DFT results

Sn2F3Br (Cmcm)
functional: r2SCAN
hole eff. mass (directional harmonic avg.): 0.797 mₑ

InNbO4 (F-43m)
functional: WC
mean atomic volume: 29.4 Å³ per atom
lab value: InNbO4 (P2/c): volume = 11.96 Å³/atom (diffraction)

Ba2LuAsO6 (Fm-3m)
functional: r2SCAN
conduction-band effective mass: 0.39 mₑ

FrCsAgAlCl₆ (F4̄3m, no. 216)
functional: PBEsol+SOC
Hill-averaged shear modulus G_H: 11.62 GPa
Young's modulus (Voigt–Reuss–Hill average): 31.22 GPa
elastic tensor component C11: 44.23 GPa
elastic tensor component C12: 27.58 GPa
elastic tensor component C44: 14.54 GPa

AlSn₃Cu₂ (Fmm2, no. 42), -1.2% uniaxial strain along [010]
functional: r2SCAN
lattice parameter a: 5.384 Å
lattice constant b: 9.141 Å
unit-cell edge length c: 9.266 Å
calculated density: 7.432 g/cm3
⟨d_NN⟩: 2.741 Å
minimum first-shell distance around Sn: 2.757 Å

Sc₄As₃Se (Cmmm, no. 65)
functional: PBEsol
frequency of the lowest Γ-point optical mode (negative values denote imaginary frequencies): 104.2 cm^-1
electron-phonon coupling parameter: 0.183
electron mean free path λ (300 K): 14.01 nm

SrZrAs₂O₈ (C2/m, no. 12)
functional: MACE-MPA-0 (machine-learned potential)
mean atomic volume: 15.9 Å³ per atom

CuHg₂GaS₄ (I4̄, no. 82)
functional: PET-OMat-S (machine-learned potential)
elastic tensor component C44: 34.29 GPa
maximum phonon frequency at Γ (simulation cell): 316.1 cm^-1
Hill-averaged Poisson ratio: 0.324
isotropic aggregate V_P: 3.904 km s⁻¹
v_t (polycrystal): 1.994 km s⁻¹
Debye characteristic temperature from elastic data: 235.0 K

GaB₂P₃ (P3m1, no. 156)
functional: HSE06
calculated E_gap: 0.68 eV

Mg₃La₃Cu₂AuZn₃ (Imm2, no. 44)
functional: BEEF-vdW
heat of formation: -0.36 eV per atom

Mg₂SiGeSb₄ (I4̄, no. 82)
functional: PET-OMat-S (machine-learned potential)
remark: without LO-TO splitting
maximum zone-center phonon frequency (no LO-TO splitting): 318 cm^-1

KMg₄PAs₂ (P4/mmm, no. 123)
functional: optPBE-vdW
conduction-band effective mass: 0.41 mₑ